## Al2As2Ga2PSb (Cm)
GGA-PBE results
effective mass of electrons: 0.10 m0

## InAlO3 (Cc), (010) surface, 9.2 Å film
HSE06@PBE results
ionization energy: 7.93 eV

## B2 cobalt monoaluminide
GGA-PBEsol results
remark: doubtful
mean carrier speed at the Fermi energy: 2.944 10⁵ m/s

## cubic boron monoarsenide(110) surface, 21.9-Å-thick slab
SCAN results
theoretical smallest direct gap: 1.764 eV
experimental value: bulk BAs (zinc blende, F-43m): smallest direct gap 4.12 eV (300 K, spectroscopic ellipsometry)

## N8Si5Zr (I-4), neutral vacancy on the N sublattice (next to 3 Si), 28-atom supercell, referenced to the pure elements
SevenNet-l3i5 (machine-learned potential) results
formation enthalpy: 4.79 eV

## Cs2PdPt2Se4 (Fmmm)
r²SCAN results
hole eff. mass (directional harmonic avg.): 1.021 m0
mixing energy relative to Cs2Pd3Se4 and Cs2Pt3Se4 in the Fmmm structure: -4.180 meV/atom

## CSi9 (R3m)
r²SCAN results
remark: doubtful: it includes the strain energy of another functional's geometry
formation energy from the elements: 0.19 eV per atom

## Al2InN6Sc2Y (C2)
GGA-PBE results
mixing energy relative to YScAlN3 and InScAlN3 in the Imm2 structure: -11.67 meV/atom
hole eff. mass (directional harmonic avg.): 0.443 m0